Crystal; Space group; measured; Functional; Heat of formation [eV/atom]
Nb2Si; I4/mcm; -; r2SCAN+rVV10; -0.64
RhRu3; #194; -; r²SCAN; 0.01
GaIn7Sb8; #216; -; r2SCAN+rVV10; -0.20
WIr2Zn; Pmmm; -; r²SCAN; -0.26
Hf2N3Sc; #71; -; r²SCAN; -2.05
C64HgO64Ru15; #12; -; r2SCAN+rVV10; -0.67
MgO12S3Sn; #161; -; r2SCANh; -1.73
YbNi5; P6/mmm; formation enthalpy -125.4 kJ/mol; r²SCAN; -0.20
GaGe2Ir2; #164; -; r²SCAN; -0.25
Rh2Ge3; P63/mmc; -; r²SCAN; -0.35
Ba3Mn2O8 (barium hypomanganate); #166; -; r2SCAN+rVV10; -2.62
BiCdCs; #129; -; r2SCAN+rVV10; -0.45
FeGe3Tc4; #162; -; r²SCAN; -0.04
Ba2ZnV2O8; P21/c; -; r2SCAN+U; -2.77
NiAs-type RhBi; P63/mmc; -; r2SCAN+rVV10; -0.20
YCo(CN)6 (yttrium hexacyanocobaltate(III)); #194; -; DFT-LDA; -0.10